First-principles data

* Pb4SnS5 (I4/mmm), on the lattice of Pb4SnSe5: LAK computed smallest direct gap 0.761 eV
* monoclinic HfTiO₄ (P2₁/m, monoclinic): DFT-PBE computed smallest direct gap 3.427 eV
* sinoite (Si₂N₂O), 15 GPa: GLLB-SC computed smallest direct gap 8.874 eV
* AlOCl (Pmmn), -1% uniaxial strain along [100]: r2SCAN+rVV10 computed smallest direct gap 6.934 eV
* rhombohedral Sc₂GaAlO₆ (R3, rhombohedral): hybrid DFT (HSE06) computed smallest direct gap 6.511 eV
* monoclinic Y₂GeSnO₇ (Cm, monoclinic), -2.25% (010) biaxial strain, out-of-plane dimension fixed: HSE06@PBE computed smallest direct gap 5.246 eV
* Cd2SSe (P-4m2): GW (G0W0@PBE) computed smallest direct gap 1.569 eV
* monoclinic Ga₇AlP₆Sb₂ (Pm, monoclinic): PBE0 computed smallest direct gap 1.571 eV
* monoclinic GeSn₃O₄ (Cm, monoclinic): r2SCAN+rVV10 computed smallest direct gap 2.228 eV
* monoclinic In₃Ga₂AlN₆ (Cm, monoclinic), 12 GPa: DFT-PBEsol computed smallest direct gap 0.794 eV
* K2AuAs (Cmcm): HSE06@PBE computed smallest direct gap 1.577 eV
* tetragonal Pb₂ZrTiO₆ (P4mm, tetragonal): DFT-PBE computed smallest direct gap 2.863 eV
* cubic SrS (Fm-3m, cubic), same cell size and shape as SrSe: GW (G0W0@LDA) computed smallest direct gap 4.441 eV; vs measured: unstrained SrS (NaCl structure, Fm-3m): smallest direct gap = 4.83 eV (2 K, at X)
* monoclinic Bi₄Se₃Te₃ (Pm, monoclinic): PBE+D3(BJ) computed smallest direct gap 0.678 eV
* ScNbO4 (P-4m2): GW (G0W0@LDA) computed smallest direct gap 3.311 eV; vs measured: ScNbO4 (P2/c): optical gap = 4.8 eV (from a fit with excitons, not a Tauc plot, at room temperature, by diffuse reflectance, on a powder)
* orthorhombic PbZrO₃ (Amm2, orthorhombic), +2.4% (001) biaxial strain, out-of-plane dimension fixed: HSEsol computed smallest direct gap 3.902 eV